At the HSE06@PBE level, MgGe2ZrO5 (space group No. 156) ((0001) plane strained biaxially by -0.75%) shows a theoretical band-gap energy of 2.3 eV.
At the SevenNet-l3i5 (machine-learned potential) level, Co3IrSi4 (space group No. 146) shows a lowest q = 0 optical phonon frequency ν_opt (minus sign if imaginary) of 104.2 cm^-1.
At the GGA-PBE level, Cs3CuF5 (space group No. 127) (remark: doubtful) shows a m_h* (harmonic average over directions) of 2.609 m₀.
According to AM05, ScGaAl6N8 (space group No. 12) ((100) plane strained biaxially by -1.5%) has a theoretical band-gap energy of 2.5 eV.
At the r²SCAN level, cubic perovskite PbMoO3 shows a density of states within about 0.2 eV of the Fermi energy of 0.398 states/eV per atom, a VRH shear modulus G of 53.34 GPa, a modulus of elasticity (Hill average) of 147.4 GPa, an elastic modulus C11 of 332.5 GPa, an elastic modulus C12 of 145.7 GPa and an elastic modulus C44 of 36.00 GPa.
According to PET-OMat-S (machine-learned potential), Cu3AuCl4 (space group No. 139) has a ΔE_f of -0.2 eV atom⁻¹.
Experimentally, TaAs2 (C2/m) has a highest zone-centre phonon of 286 cm⁻¹ (by Raman scattering, on a single crystal). At the GGA-PBEsol level, TaAs2 (space group No. 12) (under biaxial strain of +1.6% in the (010) plane, other dimensions fixed) (remark: without LO-TO splitting) shows a highest phonon wavenumber at q = 0 (without LO–TO splitting) of 259 cm^-1.
At the GGA-PBE level, Tl2MnCoCl6 (space group No. 164) shows a ΔE_f of -0.9 eV atom⁻¹.